When AlZnSbTe (R3m, #160) (+2% [1-100] uniaxial strain) is calculated with PET-OMat-S (machine-learned potential), the volume is 30.2 Å³ per atom. We ran optB88-vdW on Ru4Ca3SrP4 (I4mm, #107) and found that its volume is 21.5 Å³ per atom. When PtRuZrSc (F-43m, #216) (+2% (001) biaxial strain) is calculated with MS2 (remark: doubtful), the energy relative to the unstrained cell is 0.320 meV/atom. We ran OFR2 on MoV5 (P-3m1, #164) (+2.4% (0001) biaxial strain) (remark: doubtful) and found that its energy relative to the unstrained cell is 6.140 meV/atom. We ran GGA-PBEsol on Au7Fe (Fm-3m, #225) (remark: not the ground state) and found that its volume is 16.6 Å³ per atom. When CdBa2O3 (C2/c, #15) is calculated with GGA-PBEsol, the lowest optical phonon at the zone centre (negative if imaginary) is 45.42 cm⁻¹, the mean electronic relative permittivity is 4.620 and the long-wavelength refractive index (mean over directions) is 2.149. We ran HSE12 on Al2Ga3InSb6 (Pmm2, #25) and found that its theoretical smallest direct gap is 1.163 eV. We ran r²SCAN on NaFeI4 (I-4) (remark: not the ground state; doubtful: two programs disagree under PBEsol) and found that its lattice constant a is 6.859 Å and its lattice constant c is 11.72 Å. When HfZr2Rh6Ga3 (Immm) is calculated with PET-MAD-S 1.6 (machine-learned potential), the transverse speed of sound in a polycrystal is 2.467 km/s and the elastic Debye temperature is 330.4 K. When YCaLiF6 (P3, #143) is calculated with r²SCAN, the electron effective mass is 1.01 electron masses. When Cd2Zn4S3Te3 (P3m1) is calculated with GGA-PBEsol, the theoretical band gap is 0.00 eV. When Ta2O5 (C2/m, #12) is calculated with LDA, the theoretical band gap is 2.09 eV. As measured, Ta2O5 (phase not stated) has a band gap of 4.0 eV. We ran GGA-PBEsol on PtSn3O8 (Immm, #71) and found that its electron effective mass is 0.33 electron masses. We ran r²SCAN on Ga4C3 (R-3m, #166) and found that its volume is 12.3 Å³ per atom. We ran GGA-PBEsol on half-Heusler SnAlLi (F-43m, #216) and found that its bulk modulus is 48 GPa. When Ag2AuNi5 (Fmm2, #42) is calculated with r²SCAN (remark: doubtful), the highest zone-centre vibration of the computed cell is 255.1 cm⁻¹ and the energy of mixing from Au3Ag and Ni3Ag in the Pmm2 structure is 23.29 meV/atom. We ran WC on AlGaIn2Sb4 (P3m1, #156) and found that its theoretical band gap is 0.00 eV. We ran HSE on V2W2CN3 (Cmmm, #65) and found that its lowest optical phonon at the zone centre (negative if imaginary) is -246.6 cm⁻¹. When ZnAsS3 (C2/m, #12) ((001) biaxial strain, ε∥ = +1.5%, ε⊥ = 0) is calculated with rVV10, the lowest optical phonon at the zone centre (negative if imaginary) is 28.89 cm⁻¹. When Ta2SrBa3O9 (P-3m1, #164) (+1% (0001) biaxial strain) is calculated with HSE12s, the theoretical smallest direct gap is 5.196 eV. When Zn6SSeTe4 (P3m1, #156) is calculated with GGA-PBEsol, the lowest optical phonon at the zone centre (negative if imaginary) is 27.01 cm⁻¹, the mean lattice thermal conductivity at 300 K is 7.182 W/(m K), the lattice thermal conductivity across the c axis at 300 K is 7.862 W/(m K) and the mean lattice thermal conductivity at 300 K with a single isotope of each element is 7.389 W/(m K). We ran MS0 on Zn4KSb3 (P4/mmm, #123) and found that its volume is 26.1 Å³ per atom. We ran PBEsol+D3(BJ) on zincblende GaN and found that its theoretical band gap is 1.61 eV. When it is measured, the band gap is 3.3 eV (zincblende, low temperature). When BaZnTe2O7 (Ama2) is calculated with r²SCAN, the volume is 14.3 Å³ per atom. In the lab, BaZnTe2O7 (Ama2) shows a volume of 14.12 Å³/atom (296 K, diffraction).